LaCuSb2 (P4/nmm) was studied in DFT (PBE), where its volume equals 25.2 Å^3/atom.

CsBr₂F (P4/mmm) (+1% biaxial strain parallel to (001)) was studied in AM05, where its volume equals 34.4 Å^3/atom.

Experiment gives VH2 (Fm-3m) a volume of 6.49 Å³/atom (diffraction). Within DFT (PBE), gamma-VH₂ is found to have a volume of 6.2 Å^3/atom.

Experiment gives unstrained ScCuS2 (P3m1) a volume of 18.40 Å³/atom (diffraction). ScCuS2 (P3m1) (+0.8% uniaxial strain along [0001]) was studied in rev-vdW-DF2, where its volume equals 18.2 Å^3/atom.

Experiment gives Ca3NSb (Pm-3m) a volume of 22.87 Å³/atom (diffraction). Ca3NSb (Pm-3m) was studied in PBE+D3, where its volume equals 22.4 Å^3/atom.

Within DFT (PBEsol), B2 IrAl (Pm-3m) is found to have a volume of 13.4 Å^3/atom.

In experiments on In (I4/mmm), the volume is 25.49 Å³/atom (diffraction). In (I4/mmm) was studied in DFT (r2SCAN), where its volume equals 26.3 Å^3/atom.

Measurements on SiO2 (P41212) at ambient pressure find a volume of 14.35 Å³/atom (diffraction). low cristobalite (SiO₂) (under 6 GPa) was studied in Vashishta (force field) (remark: doubtful: it relaxed to a cell whose proportions differ from the given one's by over 8%), where its volume equals 11.1 Å^3/atom.

Measurements on CaSi (Cmcm) find a volume of 24.22 Å³/atom (diffraction). CrB-type CaSi (Cmcm) was studied in DFT (PBEsol), where its volume equals 23.1 Å^3/atom.

Within DFT (r2SCAN), NaTaP₂ (R3̄m) is found to have a volume of 19.2 Å^3/atom.

Experimentally, unstrained BaTe (Fm-3m) has a volume of 42.62 Å³/atom (diffraction). Within DFT (PBEsol), rock-salt BaTe (Fm-3m) (+1% biaxial strain in the (001) plane) is found to have a volume of 42.7 Å^3/atom.

Within DFT (r2SCAN), Ti2AlC MAX phase (P63/mmc) is found to have a volume of 13.9 Å^3/atom.

VFeSb (F-43m) was studied in DFT (r2SCAN), where its volume equals 15.9 Å^3/atom.

When GeO2 (P42/mnm) is measured, the volume is 9.20 Å³/atom (diffraction). Within PBE+D3(BJ), rutile GeO2 (P42/mnm) is found to have a volume of 9.7 Å^3/atom.

TaNbN₂ (P3̄m1) was studied in DFT (r2SCAN), where its volume equals 10.6 Å^3/atom.

In experiments on GaP (F-43m) at ambient pressure, the volume is 20.24 Å³/atom (diffraction). zinc-blende GaP (F-43m) (at 2 GPa) was studied in DFT (r2SCAN), where its volume equals 20.1 Å^3/atom.

Within PET-OMAD-S (machine-learned potential), ReC2 (P63/mmc) is found to have a volume of 9.2 Å^3/atom.

Li₂ZrN₂ (P3̄m1) (+0.8% biaxial strain parallel to (0001)) was studied in MACE-MPA-0 (machine-learned potential), where its volume equals 10.5 Å^3/atom.

rocksalt HfC was studied in vdW-DF-cx, where its volume equals 12.3 Å^3/atom.

Within MS2, MoAs (I41md) is found to have a volume of 15.9 Å^3/atom.

L12 Ni₃Ge (+0.8% axial strain in the [111] direction) was studied in MACE-MPA-0 (machine-learned potential), where its volume equals 11.5 Å^3/atom.

L12 ScAl₃ (under 5 GPa) was studied in LAK, where its volume equals 16.4 Å^3/atom.

Within DFT (PBEsol), Mo₃Ni (Pm3̄m) is found to have a volume of 14.0 Å^3/atom.

antifluorite Rb₂Te was studied in DFT (PBE), where its volume equals 53.0 Å^3/atom.

Within DFT (LDA), BaHg (R3̄m) is found to have a volume of 32.8 Å^3/atom.

Within SCAN, WVC₂ (P4̄m2) is found to have a volume of 12.0 Å^3/atom.

SiGe (P6̄m2) (+2.4% biaxial strain parallel to (0001)) was studied in MS2, where its volume equals 22.3 Å^3/atom.

When unstrained ZnSe (F-43m) is measured, the volume is 22.76 Å³/atom (diffraction). cubic ZnSe (-1% biaxial strain parallel to (001)) was studied in DFT (r2SCAN), where its volume equals 22.6 Å^3/atom.

Experimentally, Al (Fm-3m) has a volume of 16.41 Å³/atom (diffraction). Al (Fm3̄m) was studied in DFT (PBEsol), where its volume equals 16.2 Å^3/atom.

In experiments on BAs (F-43m), the volume is 13.63 Å³/atom (diffraction). Within PBE+D4, cubic BAs (F4̄3m) is found to have a volume of 13.5 Å^3/atom.

PbBe₂P₂ (P3̄m1) was studied in LAK, where its volume equals 17.6 Å^3/atom.

Measurements on unstrained ZnO (P63mc) find a volume of 11.90 Å³/atom (293 K, diffraction). wurtzite ZnO (+2.25% axial strain in the [0001] direction) was studied in MACE-MPA-0 (machine-learned potential), where its volume equals 12.5 Å^3/atom.